DFT results

GGA-PBE gives HfNbC2 in R-3m a length of lattice vector a of 3.219 Å and a unit-cell parameter c of 15.84 Å. GGA-PBEsol predicts that Hf₃Zr₂CN₄ in Cm, #8 has a length of lattice vector a of 10.65 Å, a cell length b of 3.209 Å and a unit-cell parameter c of 7.874 Å. GGA-PBE predicts that ordered Zr₀.₅Hf₀.₅O₂ in P4̄m2, #115 has a length of lattice vector a of 3.612 Å and a unit-cell parameter c of 5.262 Å. DFT-LDA gives InGaAl2N4 in P-42m a length of lattice vector a of 4.525 Å and a unit-cell parameter c of 4.508 Å. rev-vdW-DF2 gives tetragonal bismuthyl iodide a length of lattice vector a of 4.014 Å, a unit-cell parameter c of 9.212 Å, a theoretical density of 7.873 g/cc, a mean nearest-neighbor separation of 2.699 Å and a mean interlayer d-spacing of 9.212 Å. In experiments on it, a = 3.99, c = 9.21 Å (powder, 295 K, X-ray diffraction) and the density is 7.922 g/cm³. DFT-LDA gives substitutional tantalum on the zirconium site (Ta_Zr) in ordered Zr₀.₅Ti₀.₅Si in P2₁/m, #11 (25% Ta doping) a length of lattice vector a of 5.074 Å, a cell length b of 3.663 Å, a unit-cell parameter c of 6.620 Å, an average distance from the dopant site to its 7 nearest neighbors of 2.649 Å and a volumetric strain based on volume per atom of -2.141 %. GGA-PBE gives LuFeAlO₄ in Cm, #8 a length of lattice vector a of 5.797 Å, a cell length b of 3.346 Å, a unit-cell parameter c of 8.707 Å, a theoretical density of 6.490 g/cc, a mean nearest-neighbor separation of 1.955 Å and an average bond length from Al to its 5 closest atoms of 1.902 Å. PBE+D3(BJ) predicts that substitutional zirconium on the hafnium site (Zr_Hf) (next to 6 Se) in HfSeS in P3̄m1, #164 (sublattice concentration 1/12) has a length of lattice vector a of 3.656 Å, a unit-cell parameter c of 23.67 Å, an average distance from the dopant site to its 6 nearest neighbors of 2.672 Å and a volumetric strain based on volume per atom of 0.068 %. GGA-PBEsol gives Cd₂HgS₃ in P3m1, #156 a length of lattice vector a of 4.143 Å and a unit-cell parameter c of 20.22 Å. GGA-PBE gives Ag2S in Cmcm a length of lattice vector a of 4.602 Å, a cell length b of 7.419 Å, a unit-cell parameter c of 7.956 Å, a theoretical density of 6.060 g/cc, a mean nearest-neighbor separation of 2.445 Å and a smallest interatomic separation of 2.403 Å. In experiments on Ag2S (P21/c), the density is 7.23 g/cm³ (298 K). r²SCAN+D3(BJ) gives NbWMo₂Se₈ in Pmm2, #25 a length of lattice vector a of 3.341 Å, a cell length b of 12.90 Å and a unit-cell parameter c of 5.790 Å. GGA-PBEsol predicts that substitutional strontium on the rubidium site (Sr_Rb) in RbFe₂As₂ in I4/mmm, #139 (sublattice concentration 1/5) has a length of lattice vector a of 3.735 Å, a unit-cell parameter c of 13.81 Å, an average distance from the dopant site to its 20 nearest neighbors of 3.672 Å and a volumetric strain based on volume per atom of -2.795 %.